[HSE06] tetragonal CuO (#131), As_Cu, 1 in every 16 substituted: density of states within about 0.4 eV of the Fermi level = 0.407 states/eV per atom
[HSE12] hexagonal ZrSe2 (#186), sheet, N = 4 layers: theoretical band gap = 1.32 eV; vs experiment: ZrSe2 (P-3m1): band gap 1.1 eV (film, doped, 1 layer, 300 K, ARPES)
[PBEsol] Ti2Cu3Al (Cmmm), (100) surface, 4.1 Å film: mean distance to the nearest neighbour = 2.525 Å, distance between the film's outermost nuclei = 2.566 Å, shortest distance between two atoms = 2.500 Å
[HSE06] orthorhombic K2PtAs2 (#63), (1 0 0) surface plane, 12.6 Å slab: ionization energy = 2.57 eV